First-principles data

Au (space group Cmcm) was studied in DFT (PBEsol), where its calculated energy band gap equals 0.00 eV. Experimentally, Au (Fm-3m) has a band gap of 0 eV (a metal, no gap). geikielite (MgTiO3) (uniaxial strain ε = -3% along [0001]) was studied in r2SCAN meta-GGA, where its E_strained − E_unstrained equals 7.629 meV per atom and its stress along the uniaxial loading direction (positive for tension) equals -7.618 GPa.